Simulation summary

HSE12 predicts that the (11-20) surface plane of Zr4SiC2P (P-6m2) (8.4 Å film) has a calculated E_gap of 0.00 eV.
vdW-DF2 predicts that the (0001) surface plane of scandium iron germanide (ScFe6Ge4) (R-3m) (6.5 Å film) (remark: not the ground state) has a calculated E_gap of 0.00 eV.
As measured, bulk Li2PtO3 (C2/m) has a band gap of 2.3 eV (UV-visible reflectance). HISS gives the (010) surface of Li2PtO3 (C2/m) (4.5 Å film) (remark: doubtful: the run may have ended in a false, metastable or unconverged electronic or spin state) a calculated E_gap of 0.00 eV.
HISS predicts that the (101) surface plane of TiRb2Cl4Br2 (I4/mmm) (11.7 Å film) has a calculated E_gap of 3.75 eV.
HISS predicts that hafnium titanium germanide (Hf2Ti3Ge4) (P21/c) has a calculated E_gap of 0.00 eV.
HSE predicts that the (010) surface plane of Cu2SiSe3 (Cc) (11.6 Å film) has a calculated E_gap of 1.14 eV.
HSE gives the (100) surface plane of intermetallic MgNiSn2 (Cmmm) (9.2 Å film) a calculated E_gap of 0.00 eV.
As measured, bulk BaH2TeO2F4 (Pmn21) has an optical gap of 5.9 eV. HISS gives the (100) surface plane of BaH2TeO2F4 (Pmn21) (8.2 Å film) a calculated E_gap of 7.04 eV.
HSE predicts that the (001) surface of Sc3Te4 (C2/m) (6.3 Å film) has a calculated E_gap of 0.00 eV.
r2SCAN+D3(BJ) gives the (010) surface plane of CdSiPAs (Cc) (12.2 Å film) a calculated E_gap of 1.18 eV.
HSE predicts that cadmium mercury sulfide (CdHgS2) (P4/mmm) has a calculated E_gap of 0.00 eV.
r²SCAN gives the (100) surface of Pb4SnSe2Te3 (I4mm) (4.4 Å film) a calculated E_gap of 1.47 eV.
HSEsol predicts that the (001) surface plane of cobalt nickel selenide (CoNi2Se4) (C2/m) (10.6 Å film) has a calculated E_gap of 0.00 eV.
HSE predicts that cesium lithium titanium selenide (Cs2Li2TiSe4) (C222) has a calculated E_gap of 2.98 eV.
HSE gives yttrium lutetium phosphide (Y4LuP5) (I4/m) a calculated E_gap of 0.00 eV.
HSE predicts that the (100) surface of SrNi2ZnF8 (Cmmm) (10.2 Å film) has a calculated E_gap of 4.78 eV.